Kr [Fm-3m], at 3 GPa by r2SCAN+D3(BJ) → me* 0.38 mₑ [experimental value: Kr (solid, Fm-3m) at ambient pressure: electron mass = 0.5 m_e (from Wannier series of methyl iodide impurity, impurity absorption spectra)]
hexagonal Pd₂Si by HSE06 → volume per atom 14.0 Å3/atom [experimental value: volume = 13.94 Å³/atom (diffraction)]
triclinic C₉H₅F₃MoO₃ [P1, no. 1], at 2 GPa by PET-OMat-S+D3(BJ) (machine-learned potential) → lowest Γ-point phonon frequency excluding acoustic modes (imaginary reported as negative) 42.95 1/cm
monoclinic AuAl [P2₁/m, no. 11] by r2SCAN+rVV10 → density of states N(E) averaged over approximately EF ± 0.2 eV 0.217 states/eV per atom